SnSi4C5 (#160), neutral Sn on the Si site (site 3 of 4), 30-atom host supercell by HSEsol => calculated widest DOS gap near the Fermi level EF 1.979 eV, calculated E_LUMO − E_HOMO 1.979 eV
Cd4S3Se (#156) by r2SCAN+rVV10 => calculated widest DOS gap near the Fermi level EF 1.207 eV, calculated E_LUMO − E_HOMO 1.207 eV
CdZnSeTe (R3m), neutral Se-on-Te antisite, 28-atom cell by PBE0@PBE => calculated widest DOS gap near the Fermi level EF 2.273 eV, calculated E_LUMO − E_HOMO 2.273 eV
antimony tribromide (#12), Te dopant on a Br site (site 2 of 2), 1-in-24 replacement by PBE0@PBE => calculated widest DOS gap near the Fermi level EF 1.796 eV, calculated E_LUMO − E_HOMO 1.655 eV, total spin magnetic moment of the cell 1 μB, max. atomic spin moment ms 0.361 μB
3C-silicon carbide (#216), P dopant on a Si site, 1-in-27 replacement by HSE03 => calculated widest DOS gap near the Fermi level EF 1.957 eV, calculated E_LUMO − E_HOMO 0.000 eV; vs experiment: undoped SiC (3C, F-43m): band gap 2.39 eV
CdMnTe2 (#8), neutral native Te interstitial, 32-atom host supercell by PBEsol0 => calculated widest DOS gap near the Fermi level EF 1.286 eV, calculated E_LUMO − E_HOMO 1.286 eV, total spin magnetic moment of the cell 0.000 μB, max. atomic spin moment ms 4.430 μB; vs experiment: undoped CdMnTe2 (alloy, F-43m): band gap 2.1 eV (293 K, optical absorption edge)
FeNiF4 (#65), neutral interstitial H atom, 24-atom host supercell by GGA-PBE (remark: doubtful: the moment doesn't fit the electron count, so bands are partly filled on this k-mesh) => calculated widest DOS gap near the Fermi level EF 0.641 eV, calculated E_LUMO − E_HOMO 0.000 eV
lead tungstate (#15), neutral vacant W site, 24-atom host supercell by HSE (remark: doubtful) => calculated widest DOS gap near the Fermi level EF 1.496 eV; vs experiment: undoped PbWO4 (I41/a): optical gap 3.8 eV (Urbach fit of room-temperature absorption edge)
Y3ScO6 (#156) by HSEsol => calculated widest DOS gap near the Fermi level EF 5.330 eV, calculated E_LUMO − E_HOMO 5.330 eV
rock-salt AgBr (Fm-3m), Te substituting for Br, 1 in 16 by GGA-PBEsol => calculated widest DOS gap near the Fermi level EF 0.407 eV, calculated E_LUMO − E_HOMO 0.000 eV; vs experiment: undoped AgBr (Fm-3m): band gap 2.6 eV (optical excitation energy)
SiGe (#166) by SCAN => calculated widest DOS gap near the Fermi level EF 0.594 eV, calculated E_LUMO − E_HOMO 0.594 eV; vs experiment: Si0.5Ge0.5 (alloy, amorphous): optical gap 1.45 eV (film, hydrogenated a-Si,Ge:H, about 50 at.% Ge, glow discharge, Tauc plot)
Mg3ZnSiGeO8 (#156) by GGA-PBEsol => calculated widest DOS gap near the Fermi level EF 3.259 eV, calculated E_LUMO − E_HOMO 3.259 eV
anti-CdCl2-type cesium oxide, F dopant on an O site, biaxial ε∥ = +2% on (0001), 14.3% F by GGA-PBEsol (remark: doubtful: the moment doesn't fit the electron count, so bands are partly filled on this k-mesh) => calculated widest DOS gap near the Fermi level EF 0.332 eV, calculated E_LUMO − E_HOMO 0.000 eV; vs experiment: Cs2O (R-3m): band gap 2.1 eV (n-type, approximate)
thortveitite-type indium germanate, N dopant on an O site (site 3 of 3), 1-in-21 replacement by HSE06@PBE => calculated widest DOS gap near the Fermi level EF 2.993 eV, calculated E_LUMO − E_HOMO 2.993 eV, total spin magnetic moment of the cell 1 μB, max. atomic spin moment ms 0.301 μB; vs experiment: undoped In2Ge2O7 (C2/m): band gap 4.43 eV
MgCd2Se3 (#4), Sb dopant on a Mg site, 1-in-4 replacement by GGA-PBE => calculated widest DOS gap near the Fermi level EF 0.526 eV, calculated E_LUMO − E_HOMO 0.000 eV
H3OCl, 2D sheet by HSE => calculated widest DOS gap near the Fermi level EF 7.237 eV, calculated E_LUMO − E_HOMO 7.237 eV
CdZn3S4 (#156), neutral Cd on the Zn site (site 1 of 3), 32-atom host supercell by DFT-LDA => calculated widest DOS gap near the Fermi level EF 1.646 eV, calculated E_LUMO − E_HOMO 1.646 eV; vs experiment: Cd0.25Zn0.75S (alloy, P63mc): band gap 3.2 eV (film, optical absorption)
MgZnO2 (#166), neutral interstitial H atom, 28-atom host supercell by PW91 => calculated widest DOS gap near the Fermi level EF 2.330 eV, calculated E_LUMO − E_HOMO 0.000 eV; vs experiment: MgZnO2 (alloy, P63mc): band gap 4.5 eV (film)
BP, Si substituting for B in a sheet, 1 in 16 by HSE (remark: doubtful) => calculated widest DOS gap near the Fermi level EF 0.958 eV, total spin magnetic moment of the cell 1 μB
Sr3Si2Sb4 (C2/c), S substituting for Sb (next to 1 Si), 1 in 16 by r2SCAN+rVV10 => calculated widest DOS gap near the Fermi level EF 0.749 eV, calculated E_LUMO − E_HOMO 0.000 eV
BaFe2S4 (#173), Co dopant on a Fe site, 1-in-8 replacement by HSE03 => calculated widest DOS gap near the Fermi level EF 1.328 eV, calculated E_LUMO − E_HOMO 1.328 eV, total spin magnetic moment of the cell 1 μB, max. atomic spin moment ms 3.498 μB
AlB5As6 (#6), neutral vacant B site (site 4 of 5), 24-atom host supercell by GGA-PBEsol => calculated widest DOS gap near the Fermi level EF 0.379 eV, calculated E_LUMO − E_HOMO 0.000 eV
Mo4SSeTe6 (#6), neutral vacant Te site (site 4 of 6), 24-atom host supercell by PBE0 => calculated widest DOS gap near the Fermi level EF 1.302 eV, calculated E_LUMO − E_HOMO 1.302 eV
Mg3Zn2O5 (#166) by PBE+D3(BJ) => calculated widest DOS gap near the Fermi level EF 2.662 eV, calculated E_LUMO − E_HOMO 2.662 eV